DFT results

In experiments on Na2Nb4O11 (C2/c), the band gap is 3.6 eV (powder). With DFT-LDA, we obtain for sodium niobium oxide (Na2Nb4O11) in Cmm2, No. 35 a calculated Eg^dir of 2.41 eV.

With HSE06 hybrid DFT, we obtain for ordered Cs0.5Rb0.5CuSe in Amm2, No. 38 a calculated Eg^dir of 2.54 eV.